First-principles data

Calculations on Ge3N4 (I-43d, no. 220) with PW91 yield a calculated smallest direct gap of 1.633 eV.
Calculations on ordered Hg0.5Zn0.5S0.5Se0.5 (R3m, no. 160) with HSE06@PBE yield a calculated smallest direct gap of 1.207 eV.
Calculations on ordered Ga0.5Al0.5Sb (R3m, no. 160) with HSE06@PBE yield a calculated smallest direct gap of 0.893 eV.
Calculations on Si2CSn (Pmm2) with DFT (PBE) (remark: without LO-TO splitting) yield a highest zone-center phonon frequency of 717 cm⁻¹.
Calculations on NbO5Ta (I4mm, no. 107) with HSE06@PBE yield a calculated band gap of 3.16 eV.
Calculations on PbSeSnTe (R3m, no. 160) with WC yield a volume of 30.4 Å³ per atom.
Calculations on Co2FeMnNi4 (P-4m2, no. 115) with PET-OMat-S (machine-learned potential) yield a lowest optical phonon at the zone centre (negative if imaginary) of 159.0 cm⁻¹.
As measured, BaSe (NaCl structure, Fm-3m) at ambient pressure has a smallest direct gap of 3.66 eV (2 K, at X). Calculations on NaCl-type BaSe (pressure: 0.5 GPa) with HSE06@PBE yield a calculated smallest direct gap of 2.910 eV.
Calculations on MnFe2PtNi8 (Pmmm) with DFT-LDA yield a spin polarisation near the Fermi level of -23.74 % and a largest spin moment on one atom of 3.008 μB.
With PBE+D3(BJ), we obtain for AlB3N4 (P-6m2, no. 187) a hole mass (harmonic mean over directions) of 1.245 m_e.
Calculations on FeNbO4 (Cmmm) (+1% biaxial strain in the (001) plane) with DFT (PBEsol) (remark: not the ground state) yield a longest distance from Nb to its first shell of neighbours of 1.992 Å and a strain normal to the (001) plane of -0.578 %.
With DFT (PBE), we obtain for ordered PdGe0.25Si0.75 (R3, no. 146) a density of 8.075 g/cm³, a mean distance to the nearest neighbour of 2.571 Å, a lattice constant a of 6.873 Å, a lattice constant c of 8.786 Å and a mean distance from the Pd site to its 13 nearest neighbours of 2.831 Å.
Measurements on CaFCl (P4/nmm) find a refractive index of 1.635 (at 589 nm, along c). Calculations on rorisite (CaFCl) (P4/nmm) with DFT-LDA yield a mean electronic relative permittivity of 3.112, a long-wavelength refractive index (mean over directions) of 1.764 and a birefringence (extraordinary less ordinary index) of -0.033.
Calculations on Ca2O6SeV (I4/m, no. 87) with PBE+U yield a net magnetic moment of 0.00 μB per atom.
With DFT-LDA, we obtain for ordered Sn0.5Ge0.5S (Pmn2_1, no. 31) a hole mass (harmonic mean over directions) of 0.307 m_e.
With hybrid DFT (HSE06), we obtain for O5VW (Pmn2_1, no. 31) (ε_biax = +2.4% in the (001) plane) a largest spin moment on one atom of 1.023 μB.
With DFT-LDA, we obtain for BiLa2O6Ru (Fm-3m, no. 225) (remark: doubtful) a spin polarisation near the Fermi level of -30.87 %.
With HSEsol, we obtain for Y3Sc4N7 (R3m) a calculated smallest direct gap of 1.653 eV.
Calculations on PtS4Ta (P2/m, no. 10) with rev-vdW-DF2 yield a density of states within about 0.2 eV of the Fermi level of 0.560 states/eV per atom.
With LAK, we obtain for Pb6SSe2Te3 (C2/m, no. 12) a calculated smallest direct gap of 1.190 eV.
When InP (P63mc) is measured, the band gap is 1.42 eV (nanostructure, 300 K, photoluminescence). With hybrid DFT (HSE06), we obtain for WZ InP a calculated smallest direct gap of 1.564 eV.
Calculations on a two-dimensional (2D) nanosheet of PbSe with hybrid DFT (HSE06) yield an ionization potential of 4.63 eV.
Calculations on CHf3N (R3m, no. 160) with DFT (PBEsol) yield a calculated band gap of 0.00 eV.
With DFT (PBE), we obtain for BaPt5 (P6/mmm, no. 191) a volume of 19.8 Å³ per atom.